Computed values

- Cd$_{2}$Hg$_{2}$BeS$_{5}$ (Imm2): LAK theoretical smallest direct gap 1.149 eV
- NiNbSi (P$\bar{6}$2m): MACE-MPA-0 (machine-learned potential) volume 13.6 Å³ per atom
- MgCdCu2 (Fm-3m): MACE-MPA-0 (machine-learned potential) shear modulus (Hill average) 28.47 GPa, Young's modulus (Hill average) 76.05 GPa, Poisson's ratio (Hill average) 0.336
- hexagonal AgBa$_{2}$CuSb$_{2}$ (No. 187), on the lattice of Ba2AgCuAs2: DFT-PBEsol density of states within about 0.2 eV of the Fermi level 0.169 states/eV per atom
- CdHgZn2S4 (R3m): DFT-PBEsol volume 22.0 Å³ per atom
- Sr$_{3}$Se$_{2}$Te (P$\bar{3}$m1): DFT-PBEsol (remark: without LO-TO splitting) top optical phonon 175 cm⁻¹
- ZrO2 (P42/nmc): PET-OMAD-S+D3(BJ) (machine-learned potential) volume 10.9 Å³ per atom [experiment: volume = 11.16 Å³/atom (diffraction)]
- PbSn$_{7}$ (P$\bar{4}$3m): DFT-r2SCAN density of states within about 0.4 eV of the Fermi level 0.087 states/eV per atom, highest zone-centre vibration of the computed cell 180.9 cm⁻¹, energy of mixing from Sn and Pb in the Fd-3m structure 13.77 meV/atom
- AlPt$_{3}$ (Pm$\bar{3}$m): DFT-PBEsol (remark: without LO-TO splitting) top optical phonon 222 cm⁻¹
- 15R-silicon carbide (R3m), ε$_{biax}$ = +0.8% in the (11$\bar{2}$0) plane: DFT-PBEsol lowest optical phonon at the zone centre (negative if imaginary) 160.4 cm⁻¹
- Na$_{2}$H$_{6}$GeO$_{6}$ (R$\bar{3}$): DFT-HSE06 theoretical band gap 6.21 eV
- BiScS$_{3}$ (R3c), ε_[1$\bar{1}$00] = -0.8%, uniaxial: r2SCANh theoretical band gap 2.44 eV
- Au$_{3}$RhHf$_{2}$ (P4mm): SevenNet-0 (machine-learned potential) volume 18.1 Å³ per atom
- half-Heusler CoZrSb: DFT-PBEsol highest zone-centre vibration of the computed cell 238.8 cm⁻¹
- Cu$_{2}$Pt$_{5}$Pd (I4/mmm): r2SCAN+SOC volume 14.3 Å³ per atom
- In2Al3Sb4As (R3m): PET-OMAD-S (machine-learned potential) elastic constant C44 21.65 GPa, Poisson's ratio (Hill average) 0.281, Vickers hardness (empirical estimate) 3.786 GPa, longitudinal speed of sound in a polycrystal 4.121 km/s, transverse speed of sound in a polycrystal 2.276 km/s, elastic Debye temperature 243.2 K
- antiperovskite InLa$_{3}$O: DFT-PBEsol (remark: without LO-TO splitting) top optical phonon 356 cm⁻¹
- Cu2GaAlO4 (Pmma): SG4 (remark: doubtful) hole mass (harmonic mean over directions) 2.258 m_e
- InAl$_{8}$ (I4/mmm): DFT-PBEsol (remark: doubtful) density of states within about 0.2 eV of the Fermi level 0.390 states/eV per atom
- Fe$_{3}$Ge (Pm$\bar{3}$m), ε_[111] = -1%, uniaxial: DFT-r2SCAN lattice constant a 3.659 Å, density 8.141 g/cm³, mean distance to the nearest neighbour 2.577 Å, shortest distance from Ge to its first shell of neighbours 2.577 Å, longest distance from Ge to its first shell of neighbours 2.598 Å, mean transverse strain 0.221 % [experiment: unstrained Fe3Ge (cubic L1_2 (ε1), Pm-3m): a = 3.66 Å]
- C54 titanium digermanide (Fddd), ε_[001] = -1.5%, uniaxial: SCAN theoretical band gap 0.00 eV [experiment: unstrained TiGe2 (Fddd): band gap = 0 eV (metallic, no gap)]
- B20 nickel monosilicide: DFT-HSE06 lowest optical phonon at the zone centre (negative if imaginary) 107.5 cm⁻¹
- zirconium trialuminide (P4/mmm): rSCAN energy of formation -0.16 eV per atom [experiment: Al3Zr (I4/mmm): formation enthalpy = -206 kJ/mol, or -0.535 eV per atom (at 298 K, by solution calorimetry)]
- Hf$_{4}$SiP (I422): v2-sregTM density of states within about 0.2 eV of the Fermi level 0.329 states/eV per atom